First-principles data

Compound	Space group	System	expt.	Functional	Remark	Result
magnesium metasilicate post-perovskite	Cmcm, no. 63	-	MgSiO3 (Pbca): volume = 10.42 Å³/atom (diffraction)	WC	-	atomic volume 8.3 Å³ per atom
RbMgSb	P4/nmm	at 0.5 GPa	-	LDA	without LO-TO splitting	maximum zone-center phonon frequency (no LO-TO splitting) 268 cm-1
1T-hafnium disulfide	-	uniaxial [11̄00] strain of +3.6%	-	PET-MAD-S 1.6+D3(BJ) (machine-learned potential)	-	atomic volume 22.8 Å³ per atom
tetragonal Rb₂InH₅	I4mm, no. 107	-	-	r²SCAN	-	static relative permittivity 6.2
tetragonal WPtRu	P4/nmm, no. 129	-	-	GGA-PBEsol	-	phonon-limited resistivity along the c axis at 300 K 38.51 μΩ-cm; EPC constant λ 0.288; 300 K electron mean free path 9.040 nm
rhombohedral Ba₃Lu₄O₉	R3̄, no. 148	-	-	AM05	doubtful: it includes the strain energy of another functional's geometry	formation energy -3.31 eV/atom
trigonal Ti₂SSe₂Te	P3m1, no. 156	-	-	HSE06+D3(BJ)	-	atomic volume 20.7 Å³ per atom
cubic Sr₂LaFeO₆	Fm3̄m, no. 225	-	-	GW (G₀W₀@r²SCAN)	not the ground state	computed Eg 2.22 eV